Calculations on rhombohedral Sb (space group R-3m) with r²SCAN yield a volume of 31.5 Å³/atom. In the lab, it shows a volume of 30.14 Å³/atom (diffraction).

With PBE+U, we obtain for orthorhombic Fe₂Mo₂O₇ (space group Fdd2) a volume of 14.0 Å³/atom.

Calculations on monoclinic Ni₄Al₂BiSb (space group Pm) (+1% uniaxial strain along [001]) with AM05 yield a volume of 14.7 Å³/atom.

Calculations on ZrHfN2 (space group P4/mmm) with optB88-vdW yield a volume of 12.0 Å³/atom.